Calculated properties

We ran optB88-vdW on the Mo_W defect in D1a WNi₄ (25% Mo doping) and found that its density of states N(E) averaged over approximately E_F ± 0.4 eV is 1.009 states/eV per atom. We ran r²SCAN on In substituting for Cu in L12 AuCu3 (space group Pm-3m) (1 in 24) and found that its energy of substitution is 0.1 eV. We ran SevenNet-l3i5 (machine-learned potential) on the Mg_Al defect (next to 4 As) in ordered In₀.₆Al₀.₄As₀.₈Sb₀.₂ (space group #5) (site fraction 1/6) and found that its energy of substitution is -0.3 eV. We ran r²SCAN on the (010) facet of NbVMo₂B₄ (space group #38) (6.3 Å thick) and found that its surface energy γ is 4.0 J m-2. We ran r2SCAN+SOC on the Bi_Nb defect in L21 NbRu₂Al (site fraction 1/8) and found that its density of states N(E) averaged over approximately E_F ± 0.4 eV is 0.068 states/eV per atom. We ran HSE06 on Mo substituting for Y in beta-Y2Si2O7 (space group C2/m) (1 in 6) and found that its lattice parameter along the a axis is 6.811 Å, its b-axis length is 8.901 Å, its lattice parameter c is 4.716 Å, its mean dopant-site bond length (CN = 6) is 2.138 Å and its relative change in volume per atom is -2.188 %. When a neutral Pd vacancy in Pt6PdSn (space group P4/mmm) (32-atom cell, from the pure elements) is calculated with HSE06 (remark: doubtful: it includes the strain energy of another functional's geometry), the ΔE_f is 1.1 eV. We ran PBEsol on Eu₄Zn₇CuGa₈ (space group #121) (remark: not the ground state) and found that its spin polarization around the Fermi energy is 74.75 %, its maximum spin magnetic moment on a single atom is 6.724 μB and its energy of mixing ΔE_mix (reference states: EuCu₂Ga₂ and EuZn₂Ga₂, both in space group P4/nmm) is 3.838 meV per atom. When Sn₃Ge₃Si (space group #1) is calculated with HSE06, the density of states N(E) averaged over approximately E_F ± 0.4 eV is 0.051 states/eV per atom. When Ca₂MnSbO₆ (space group #11) is calculated with optPBE-vdW (remark: not the ground state), the maximum spin magnetic moment on a single atom is 3.572 μB. We ran r²SCAN on the In_Pb defect (site 2 of 2) in MgPb₂SSe₂ (space group #44) (25% In doping) and found that its theoretical widest band gap in the vicinity of the Fermi level is 0.449 eV and its theoretical energy gap between occupied and unoccupied states is 0.000 eV. We ran r²SCAN on the neutral Mo_Ta defect (site 3 of 3) in Ta₅Mo₃ (space group #123) (32-atom cell, Mo-rich growth conditions) and found that its ΔE_f is -0.3 eV. We ran HSE06 on the Na_Ag defect in AgAlS₂ (space group #156) (site fraction 1/9) and found that its theoretical widest band gap in the vicinity of the Fermi level is 2.870 eV and its theoretical energy gap between occupied and unoccupied states is 2.870 eV. Experimentally, undoped AgAlS2 (I-42d) has a band gap of 3.13 eV (single crystal, room-temperature gap). We ran TM on SnGe5 (space group Cmc21) (remark: doubtful: it includes the strain energy of another functional's geometry) and found that its formation energy from the elements is 0.0 eV per atom. We ran r²SCAN on YVO3 (space group Pnma) and found that its volume is 11 A^3/atom. Experiment gives it a volume of 11.14 Å³/atom (diffraction). We ran vdW-DF on a slab cut parallel to the (101̄1) plane of Mg₂LaAs₂ (thickness ≈ 10 Å, indices referred to the ordered cell) and found that its theoretical VBM–CBM gap is 0.0 eV.